Crystal  Symmetry  Case  Theory  Remark  Atomic volume [Å3/atom]  observed
zinc-blende InAs  -  -2.4% biaxial strain parallel to (001)  PBEsol  -  28.1  unstrained InAs (F-43m): volume 27.79 Å³/atom (diffraction)
Fe2IrPt3Ni2  Pmmm  -  PET-OMat-S (machine-learned potential)  -  13.5  -
rock-salt CdTe  -  -  PET-OMat-S (machine-learned potential)  -  28.9  CdTe (F-43m): volume 34.01 Å³/atom (diffraction)
Ni2CuInBi  P3m1  -  SevenNet-0 (machine-learned potential)  -  17.4  -
CaB6  Pm-3m  -  LDA  -  9.8  volume 10.21 Å³/atom (diffraction)
YSc2N3  I4/mmm  -  PBEsol  -  12.3  -
CSi7  P-4m2  -  PET-OMat-S (machine-learned potential)  -  17.6  -
MgCo4S6  R-3  -  PET-OMat-S (machine-learned potential)  -  14.1  -
ordered Sc0.6In0.2Al0.2N  Imm2  -0.75% biaxial strain parallel to (001)  PBE  -  11.2  -
AgCuNiSn  R3m  at a pressure of 20 GPa  r2SCAN  -  13.4  -
Na4AgAlSn2  C2/m  -  PET-OMAD-S (machine-learned potential)  -  26.0  -
MgW  Cmmm  +0.75% biaxial strain parallel to (001)  PBEsol  -  16.8  unstrained MgW (P2/c): volume 32.58 Å³/atom (diffraction)
ordered ZnS0.625Se0.375  P3m1  -1% biaxial strain parallel to (0001)  PBEsol  -  20.1  -
HfTi5N6  P-1  +2.4% biaxial strain parallel to (100)  PBE  doubtful: it relaxed to a cell whose proportions differ from the given one's by over 8%  10.4  -
ordered Si0.5Sn0.5  F-43m  -  LDA  -  25.9  -
Ba2LaSbO6  R-3  -  PBEsol  -  15.9  -